hybrid DFT (HSE06) predicts that SnHfGaZn6O4N5 in Cc, no. 9 has a mean atomic volume of 12.7 Å³/atom. DFT (r2SCAN) gives Ga2IrHf6 in P-62m, no. 189 a mean atomic volume of 19.8 Å³/atom. DFT (r2SCAN) gives Fe5Co2Al in Pmma a mean atomic volume of 11.8 Å³/atom. hybrid DFT (HSE06) gives Ga2Li3N3 in R-3m, no. 166 a mean atomic volume of 10.6 Å³/atom. DFT (r2SCAN) gives WC-type TaC a mean atomic volume of 11.6 Å³/atom. In experiments on TaC (Fm-3m), the volume is 11.04 Å³/atom (diffraction). hybrid DFT (HSE06) gives Zn4MgO5 in I-4, no. 82 a mean atomic volume of 11.9 Å³/atom. DFT (r2SCAN) gives Al8Co2ZrHfSb4 in I4/mmm, no. 139 (spin-paired calculation) a mean atomic volume of 20.0 Å³/atom. r2SCAN+U predicts that Li2MnO2 in Ibca has a mean atomic volume of 10.3 Å³/atom. When Li2MnO2 (P-3m1) is measured, the volume is 9.38 Å³/atom (diffraction). DFT (r2SCAN) gives Li12Mg5Zn4S15 in Imm2 a mean atomic volume of 18.2 Å³/atom. hybrid DFT (HSE06) gives CdK2GeO4 in Pc, no. 7 a mean atomic volume of 17.5 Å³/atom. r2SCAN+rVV10 gives Cs2Li2BeAl2As4 in Ibam a mean atomic volume of 24.1 Å³/atom. HSEsol gives AlGa3In8As12 in I-4, no. 82 a mean atomic volume of 25.7 Å³/atom. DFT (r2SCAN) gives Bi11Ba13O36 in P-1, no. 2 a mean atomic volume of 16.7 Å³/atom. DFT (r2SCAN) predicts that Sn2PbO6 in P4_2/mnm, no. 136 has a mean atomic volume of 12.7 Å³/atom. DFT (r2SCAN) gives Ag3V(SO4)3 in P-1 a mean atomic volume of 12.8 Å³/atom. DFT (r2SCAN) gives antiperovskite SnCo3C a mean atomic volume of 11.2 Å³/atom.